PBEsol predicts that Hf3SnO8 (P-4m2) has a calculated band gap Eg of 2.60 eV.
r2SCAN predicts that IrFe3 (Cmmm) (under 4 GPa pressure) has a N(E) within ~0.2 eV of EF of 0.536 states/eV per atom, a mean Fermi velocity ⟨vF⟩ of 4.560 10⁵ m/s, a degree of spin polarisation around EF of -40.38 % and a maximum atom-resolved spin moment of 2.958 μ_B.
PBEsol predicts that IrCo2 (I4/mcm) has a lattice parameter a of 5.613 angstrom, a lattice constant c of 4.947 angstrom, a volumetric mass density of 13.21 g/cm³ and an average nearest-neighbor distance ⟨dNN⟩ of 2.299 angstrom.
PBEsol predicts that YSc2InN4 (Pmm2) (-1% biaxial strain in the (001) plane) has a lattice parameter a of 3.237 angstrom, a b of 4.581 angstrom, a lattice constant c of 6.564 angstrom, a volumetric mass density of 5.965 g/cm³, an average nearest-neighbor distance ⟨dNN⟩ of 2.249 angstrom and a minimum first-shell coordination distance d_min of Y of 2.295 angstrom.
RPBE+D3 gives rock salt silver monochloride (Fm-3m) (sheared by +1.12% between the [110] and [001] axes) a calculated Eg^dir of 3.021 eV. As measured, unstrained AgCl (Fm-3m) has a smallest direct gap of 5.15 eV.
PBEsol gives ordered As0.5P1.5Ga0.5Al0.5 (P3m1) a calculated band gap Eg of 0.00 eV.
PBE gives CoNi3Cu8 (Pm-3m) a mean atomic volume of 13.9 A^3/atom.
r2SCAN predicts that IrSTe (Cm) (remark: doubtful: it includes the strain energy of another functional's geometry) has an E_form of -0.33 eV per atom.
PBEsol predicts that rutile rhodium(IV) oxide (+2.25% strain applied along the [110] axis) has a N(E) within ~0.2 eV of EF of 0.612 states/eV per atom, an E_strained − E_unstrained of 6.212 meV atom⁻¹ and an applied uniaxial stress (σ > 0 for tension) of 8.789 GPa.
PBE predicts that wurtzite InAs (P63mc) (on the lattice of InP) has an average nearest-neighbor distance ⟨dNN⟩ of 2.579 angstrom and an average As-site bond length (4 nearest neighbors) of 2.580 angstrom.
PBE gives LaScO3 (lanthanum scandium oxide) (P3m1) a mean atomic volume of 14.2 A^3/atom. In the lab, LaScO3 (Pnma) shows a volume of 13.31 Å³/atom (diffraction).
r2SCAN gives a two-dimensional structure of PbSnGeTe4 (in-plane strain: +1.6%, biaxial) a N(E) within ~0.2 eV of EF of 0.486 states/eV per atom.
LDA predicts that 3C-carborundum (F-43m) (-1.5% strain applied along the [001] axis) (remark: doubtful: the result may have an error that comes from the set-up or the analysis) has an average electron effective mass of 0.30 m_e. Measurements on unstrained SiC (3C, F-43m) find an electron mass of 0.32 m_e (conductivity).
PBE predicts that Na2SO (P31m) ((0001) biaxial strain, ε = +2%) has an E_strained − E_unstrained of 2.602 meV atom⁻¹ and a direction-averaged in-plane stress σip (positive for tension) of 1.228 GPa.
LAK predicts that Y3Sc3FeSb2 (Amm2) (remark: doubtful: it includes the strain energy of another functional's geometry) has an E_form of -0.44 eV per atom.
PBE gives TaPtTe4 (P2/m) (remark: doubtful: it includes the strain energy of another functional's geometry) an E_form of -0.20 eV per atom.